DFT-r2SCAN run on Fe4Pd4Ni5 [I4/m], (1 0 0) surface, 9.4 Å film finished: workfunction = 4.50 eV
DFT-PBEsol run on Hg3SSe2 [Cmc21] finished: B0 = 54 GPa
DFT-PBEsol run on SrCoNiP2 [I-4m2], (100) surface, 7.6 Å film finished: E_surf = 1.09 J/m2
DFT-PBEsol run on V2FeIr9 [P4/mmm], neutral Ir monovacancy (site 2 of 4), 48-atom cell (remark: not the ground state) finished: DOS within ~0.4 eV of EF = 0.821 states/eV per atom, spin polarization near EF = 2.97 %, largest on-site spin moment = 2.761 μB
DFT-r2SCAN run on Si7C3Ge4 [P1] finished: cell parameter a = 3.528 Å, unit-cell parameter b = 6.146 Å, c = 10.74 Å
DFT-HSE06 run on Sc4O [Pm-3m] finished: DOS within ~0.4 eV of EF = 1.166 states/eV per atom
WC run on Al2NP [P-4m2] finished: DOS within ~0.4 eV of EF = 0.152 states/eV per atom
HSE12s run on AuIn4Sb [R-3m] finished: DOS within ~0.2 eV of EF = 0.358 states/eV per atom
DFT-r2SCAN run on Ir3Rh2 [I4/mmm], neutral Rh vacancy, 25-atom cell, Rh-rich finished: formation energy E_f = 1.97 eV
DD-RSH-CAM run on ScHfTaO6 [P42nm], neutral Ta vacancy, 36-atom cell (remark: doubtful) finished: computed largest spacing between adjacent energy levels near the Fermi level = 2.934 eV
DFT-PBEsol run on TaSiP [P4/nmm], (1 0 0) surface, 6.8 Å film finished: DOS within ~0.2 eV of EF = 0.481 states/eV per atom
DFT-r2SCAN run on TiAuAl2 [P4/mmm], Zr atom occupying a Ti lattice site, 8.33% Zr finished: cell parameter a = 4.062 Å, c = 3.844 Å, mean dopant–neighbour distance over the 12 closest atoms = 2.874 Å, relative change in volume per atom = 0.929 %
DFT-PBEsol run on SrZn2In [R3m], (11-20) surface, 6.6 Å film finished: computed energy gap = 0.00 eV
optB88-vdW run on Ta2AlO6 [P42/mnm], (0 0 1) surface, 17.9 Å film finished: E_vac − E_CBM = 4.50 eV
DFT-HSE06 run on ZrAuIn [F-43m] finished: computed largest spacing between adjacent energy levels near the Fermi level = 0.693 eV, computed electronic gap between occupied and empty levels = 0.693 eV
PBEsol+D3 run on ordered Zn0.75Cd0.25SnAs1.5Sb0.5 [P1] finished: computed energy gap = 0.00 eV
DFT-PBEsol run on Fe14GaGe [Cmmm], neutral Fe vacancy (site 1 of 6), 32-atom cell finished: DOS within ~0.4 eV of EF = 0.970 states/eV per atom, spin polarization near EF = -4.89 %, cell spin magnetic moment = 57.5 μB, largest on-site spin moment = 2.462 μB
DFT-PBEsol run on Y3CuAl3Ge2 [P31m], neutral Y monovacancy, 27-atom cell finished: DOS within ~0.4 eV of EF = 0.421 states/eV per atom
r²SCAN+D3(BJ) run on HfV3N4 [Pm-3m] finished: DOS within ~0.4 eV of EF = 0.828 states/eV per atom
DFT-r2SCAN run on MgHf2Zr2N5 [Cm] finished: average distance between Hf and its 6 nearest neighbours = 2.248 Å, average distance between Zr and its 6 nearest neighbours = 2.276 Å
M06-2X run on Ag2CdSnTe2SSe [P1] finished: computed energy gap = 3.28 eV
DFT-r2SCAN run on Sr3Ni4Cu4 [I-42m] finished: cell parameter a = 7.387 Å, c = 7.387 Å
DFT-r2SCAN run on Sn5GeSe6 [C2/m], neutral Sn on the Se site (site 2 of 2), 36-atom cell finished: avg. 1NN radial relaxation around the defect (+ outward, − inward) = 0.001 Å, max. displacement of host atoms = 0.253 Å
DFT-HSE06 run on orthorhombic MgGeN2 [Pna21], Au substituting for Mg, 1 in 8 finished: computed largest spacing between adjacent energy levels near the Fermi level = 1.573 eV, computed electronic gap between occupied and empty levels = 1.100 eV, cell spin magnetic moment = 1 μB, largest on-site spin moment = 0.351 μB; vs experiment: MgGeN2 (Pna21): band gap = 4.28 eV (film, optical transmittance)
DFT-HSE06 run on Y2Sc3In2N7 [R3m], Lu atom occupying a Sc lattice site (site 3 of 3), 1 in 9 finished: computed largest spacing between adjacent energy levels near the Fermi level = 1.683 eV, computed electronic gap between occupied and empty levels = 1.683 eV
HISS run on YCuOSe [P4/nmm], (1 0 0) surface, 7.7 Å film finished: computed energy gap = 2.23 eV; vs experiment: bulk YCuOSe (tetragonal, P4/nmm): optical gap = 2.58 eV (powder, direct, diffuse reflection)
DFT-r2SCAN run on V10Si6C [P-31m], neutral vanadium monovacancy (site 1 of 3), 34-atom cell finished: DOS within ~0.4 eV of EF = 0.618 states/eV per atom
DFT-HSE06 run on chalcopyrite AgGaSe2 finished: computed largest spacing between adjacent energy levels near the Fermi level = 1.422 eV, computed electronic gap between occupied and empty levels = 1.422 eV; vs experiment: band gap = 1.8 eV (chalcopyrite, 298 K)
r²SCAN+D3(BJ)-ATM run on CaOCl [C2/m], 2D form, 2 layers finished: ionization potential = 7.70 eV
DFT-PBEsol run on FePtCu2 [P4mm], neutral Pt monovacancy, 32-atom cell, from the pure elements finished: formation energy E_f = 2.16 eV
DFT-HSE06 run on SnSi6Ge7 [Cm], neutral Si vacancy (site 4 of 6), 42-atom cell, from the pure elements (remark: doubtful: it includes the strain energy of another functional's geometry) finished: formation energy E_f = 3.26 eV
DFT (LDA) run on TiRuFeAl [F-43m] (remark: doubtful: it includes the strain energy of another functional's geometry) finished: formation energy = -0.64 eV/atom